PET-MAD-S 1.6 (machine-learned potential) run on fcc palladium finished: Hill-averaged shear modulus G_H = 39.28 GPa, modulus of elasticity (Hill average) = 109.6 GPa, elastic stiffness constant C11 = 199.1 GPa, elastic stiffness constant C12 = 161.8 GPa, elastic stiffness constant C44 = 64.27 GPa; vs expt.: shear modulus 43.6 GPa (fcc, 298 K, annealed), Young's modulus 112 GPa (in tension), C11 222.13 GPa (single crystal, 293 K, ultrasonic), C12 176.1 GPa (fcc, 0 K), C44 72 GPa (cubic, single crystal, 298 K, adiabatic)
PET-OMAD-S (machine-learned potential) run on LaAgPb5 (space group P4/mmm) finished: enthalpy of formation = -0.14 eV per atom
HSE06@PBE run on Ge₂CO₆ (space group C222) finished: calculated direct gap E_g,dir = 5.491 eV
GGA-PBE run on copper aluminum oxide (space group R3m) (remark: doubtful: it includes the strain energy of another functional's geometry) finished: enthalpy of formation = -1.64 eV per atom
GGA-PBE run on chromium niobium nitride (Cr₃NbN₄) (space group P4/mmm) finished: mean atomic volume = 9.5 A^3/atom
SevenNet-0 (machine-learned potential) run on gallium aluminum nitride (Ga₂AlN₃) (space group P3m1), uniaxial strain ε = +2.4% along [0001] finished: mean atomic volume = 11.5 A^3/atom
RPBE run on ordered In₀.₅Al₀.₅Bi (space group Amm2) finished: polycrystalline shear wave velocity = 1.594 km s⁻¹, Debye temperature from elastic constants = 170.1 K
GLLB-SC run on SnGe₂N₄ (space group R3m), +3.6% shear, axes [11̄00] and [112̄0] finished: CBM effective mass = 0.16 m_0
SevenNet-0 (machine-learned potential) run on MnCu3 (space group Cmmm), +1.5% uniaxial strain along [010] (remark: not the ground state) finished: strain-induced change in total energy = 0.194 meV/atom, uniaxial stress (tension positive) = 0.382 GPa
r2SCAN+rVV10 run on hexagonal boron nitride finished: CBM effective mass = 0.54 m_0
GGA-PBEsol run on CoPt2Ni3Si6 (space group P4mm), +1% biaxial strain in the (001) plane finished: relative change in the (001) interplanar spacing = -0.602 %
GGA-PBEsol run on Ba2FeNbO6 (space group P4/mmm), +1% biaxial strain in the (001) plane finished: mean atomic volume = 13.3 A^3/atom
GGA-PBE run on MgCdGe2O6 (space group R3) finished: enthalpy of formation = -1.75 eV per atom
SevenNet-l3i5 (machine-learned potential) run on cobalt nickel silicide (Co₂Ni₃Si₁₀) (space group Immm), uniaxial strain ε = +3% along [100] finished: strain-induced change in total energy = 3.612 meV/atom, uniaxial stress (tension positive) = 3.041 GPa
GGA-PBE run on Pt₃PdGe₂Si₂ (space group Pm) finished: density of states within about 0.2 eV of the Fermi energy = 0.257 states/eV per atom
PET-OMAD-S (machine-learned potential) run on W₂NbGe₃Si₃ (space group I4mm) finished: mean atomic volume = 14.5 A^3/atom
GGA-PBE run on Heusler AlRu₂Ta (space group Fm3̄m), external pressure of 10 GPa finished: mean atomic volume = 14.2 A^3/atom
GFN1-xTB (tight binding) run on PbSi₂N₄ (space group I4̄2d) finished: mean atomic volume = 12.5 A^3/atom
r²SCAN run on WSSe (space group R3m) finished: calculated band gap = 0.94 eV; vs expt.: WSSe (R3m): optical gap 1.84 eV (film, 1 layer, photoluminescence band centre)
LDA run on ordered In₀.₂₅Sc₀.₅Al₀.₂₅N (space group P4̄m2) finished: hole effective mass m_h* harmonically averaged over directions = 5.761 m_0
GGA-PBE run on intermetallic Ga₂AuBi₃ (space group P6/mmm) finished: mean atomic volume = 26.6 A^3/atom
LDA run on intermetallic Al₂Cu (space group P3̄m1), +2% (0001) biaxial strain, out-of-plane dimension fixed finished: calculated band gap = 0.00 eV; vs expt.: unstrained Al2Cu (Al2Cu type, I4/mcm): band gap 0 eV (a metal, no gap)
GGA-PBEsol run on barium titanate (space group Amm2), uniaxial strain ε = -2.4% along [100] finished: calculated band gap = 2.50 eV; vs expt.: unstrained BaTiO3 (tetragonal, P4mm): band gap 3.2 eV (approximate)
LAK run on TaZrN2 (space group P-6m2) finished: enthalpy of formation = -1.45 eV per atom